DFT results

compound  space group  system  functional  remark  result  measured
ZrTaC2  P4/mmm  -  r²SCAN  -  mean density of states in a window of roughly ±0.2 eV centred on EF 0.269 states/eV per atom; average electron speed at the Fermi level 7.945 10⁵ m/s  -
Lu  P63/mmc  -  PBE+SOC  -  mean density of states in a window of roughly ±0.2 eV centred on EF 1.606 states/eV per atom; average electron speed at the Fermi level 3.174 10⁵ m/s  -
chalcopyrite-type NaPN₂  -  -  HSE06@PBE  -  calculated Eg (direct) 6.304 eV  -
Li2ClF  P4/mmm  -  GW (G0W0@PBE)  -  calculated band gap 9.73 eV  -
ordered Ga₀.₅Al₀.₅N  R3m  -  revPBE+D3(BJ)  -  calculated band gap 2.83 eV  -
γ-TiCu  -  -  GGA-PBEsol  -  mean density of states in a window of roughly ±0.2 eV centred on EF 0.598 states/eV per atom; average electron speed at the Fermi level 3.828 10⁵ m/s; VRH shear modulus G 68.31 GPa; Young's modulus (Voigt–Reuss–Hill average) 177.2 GPa; elastic stiffness coefficient c11 197.2 GPa; elastic stiffness coefficient c12 118.3 GPa  TiCu (amorphous): Young's modulus 96.7 GPa (293 K)
2H-SiC  P63mc  -  GW (G0W0@PBE)  -  calculated band gap 3.12 eV  band gap 3.2 eV (2H)
zinc-blende InP  F-43m  -  GGA-PBE  -  volume per atom 26.7 A^3/atom  volume 25.03 Å³/atom (diffraction)
VTaSi₂  P6̄m2  -  GGA-PBEsol  doubtful: the cell is unstable against strain in DFT  elastic stiffness coefficient c11 141.1 GPa; elastic stiffness coefficient c12 161.6 GPa; elastic stiffness coefficient c13 6.29 GPa; elastic stiffness coefficient c33 397.9 GPa; elastic stiffness coefficient c44 15.25 GPa  -
Ca₃Ga₃SnGe₂H₃  R3  -  GLLB-SC  -  electron effective mass m* 0.21 m₀  -
hexagonal TiB₂  -  under biaxial strain of -1% in the (0001) plane  GGA-PBEsol  -  lowest Γ-point phonon frequency excluding acoustic modes (imaginary reported as negative) 533.7 1/cm; phonon-limited basal-plane resistivity at 300 K 5.365 μΩ cm; phonon-limited electrical resistivity ρc at 300 K 6.917 μΩ cm; electron-phonon coupling constant λ 0.105; electron mean free path at 300 K 42.95 nm  unstrained TiB2 (P6/mmm): resistivity 6.6 μΩ cm (single crystal, 298 K, four-point ac impedance), resistivity 6.5 μΩ cm (single crystal, along c, 293 K)
marcasite-type RuTe₂  -  -  GGA-PBEsol  without LO-TO splitting  highest Γ-point phonon frequency 246 1/cm  RuTe2 (Pa-3): highest zone-centre phonon 247 cm⁻¹ (single crystal, 80 K, far-infrared reflectance peak)
TiMoAl₂  I4/mmm  -  PET-OMat-S (machine-learned potential)  -  volume per atom 15.6 A^3/atom  -
ordered AlP₀.₂₅As₀.₇₅  I4̄2m  -  GFN1-xTB (tight binding)  -  volume per atom 21.5 A^3/atom  -
Na₂HgO₂  I4/mmm  external pressure of 5 GPa  rev-vdW-DF2  -  calculated band gap 1.52 eV  -
AuAg₂Sn  P3̄m1  -  PBEsol+SOC  -  mean density of states in a window of roughly ±0.2 eV centred on EF 0.304 states/eV per atom; average electron speed at the Fermi level 10.97 10⁵ m/s  -
KZnAs  P63/mmc  +0.5% uniaxial strain along [0001]  PET-OMat-S (machine-learned potential)  -  lattice thermal conductivity at 300 K, averaged over x, y and z 3.291 W m-1 K-1; lattice contribution to the thermal conductivity normal to the c axis at 300 K 4.302 W m-1 K-1; c-axis phonon thermal conductivity κph at T = 300 K 1.270 W m-1 K-1; mean phonon thermal conductivity κph at 300 K, excluding phonon-isotope scattering 3.346 W m-1 K-1  -
HfZr3N4  P-6m2  -  GGA-PBEsol  -  enthalpy of formation -1.88 eV per atom  -
spinel CdAl₂O₄  Fd3̄m  -  PET-OMat-S (machine-learned potential)  -  lattice thermal conductivity at 300 K, averaged over x, y and z 8.855 W m-1 K-1; mean phonon thermal conductivity κph at 300 K, excluding phonon-isotope scattering 8.957 W m-1 K-1  -
HfTiSi2  P4/mmm  -  GGA-PBEsol  -  ρ 6.741 g/cc; mean nearest-neighbour distance 2.590 Å; a-axis lattice constant 3.665 Å; cell parameter along the c axis 5.180 Å; average Si-site bond length (6 nearest neighbors) 2.591 Å  -
AlB₂N₃  I4̄m2  under biaxial strain of +0.5% in the (100) plane  HSE06@PBE  -  calculated band gap 4.49 eV  -
ZrB₂  P6/mmm  in the unit cell of TiB₂  LDA  -  mean density of states in a window of roughly ±0.2 eV centred on EF 0.095 states/eV per atom  -
CsCl  F-43m  -  GGA-PBEsol  -  polycrystalline transverse sound velocity 0.635 km s⁻¹; Debye temperature (elastic) 56.19 K  CsCl (CsCl structure, Pm-3m): transverse speed of sound 1.585 km/s (polycrystal, derived from elastic constants and density, VRH average); CsCl (Pm-3m): Debye temperature 175 K (from measurements near half the Debye temperature)
Sb₄C₃  R3̄m  -  GGA-PBEsol  -  enthalpy of formation 1.15 eV per atom  -
CaC2-type BaO₂  -  under biaxial strain of +1.2% in the (001) plane  vdW-DF2  -  lowest Γ-point phonon frequency excluding acoustic modes (imaginary reported as negative) 94.52 1/cm  -
rock-salt MgS  Fm-3m  -  GGA-PBE  -  directional harmonic mean hole mass ⟨1/mh*⟩⁻¹ 0.496 m₀  -
NiAs-type SnCu  P63/mmc  +2% uniaxial strain along [0001]  PW91  -  volume per atom 19.7 A^3/atom  unstrained SnCu (P63/mmc): volume 19.33 Å³/atom (diffraction)
fluorite-type PtAl2  Fm-3m  +3% biaxial strain in the (110) plane  MEAM (force field)  -  lowest Γ-point phonon frequency excluding acoustic modes (imaginary reported as negative) 300.4 1/cm  -
Hf₂Ge  I4/mcm  external pressure of 9 GPa  PW91  -  mean density of states in a window of roughly ±0.2 eV centred on EF 0.377 states/eV per atom  -
B2 RuAl  Pm-3m  -2.25% biaxial strain in the (111) plane  PET-OMat-S (machine-learned potential)  -  volume per atom 13.2 A^3/atom  unstrained RuAl (Pm-3m): volume 13.39 Å³/atom (diffraction)
hexagonal GaN  -  [0001] axis strained uniaxially by -1%  GGA-PBEsol  -  compression modulus 195 GPa  unstrained GaN (wurtzite, P63mc): bulk modulus 210 GPa (Brillouin scattering)
α-GeTe  R3m  -1% biaxial strain in the (0001) plane  GGA-PBEsol  -  elastic stiffness coefficient c33 56.89 GPa; elastic stiffness coefficient c44 46.41 GPa; elastic strain energy 1.724 meV/atom; average in-plane normal stress (+ tensile, − compressive) -1.053 GPa; νH 0.194; polycrystalline longitudinal sound velocity 3.805 km s⁻¹  unstrained GeTe (rhombohedral, R3m): Poisson's ratio 0.25 (ceramic, 300 K, derived from ultrasonic sound velocities), longitudinal speed of sound 3.384 km/s (ceramic, 300 K, ultrasonic flaw detector)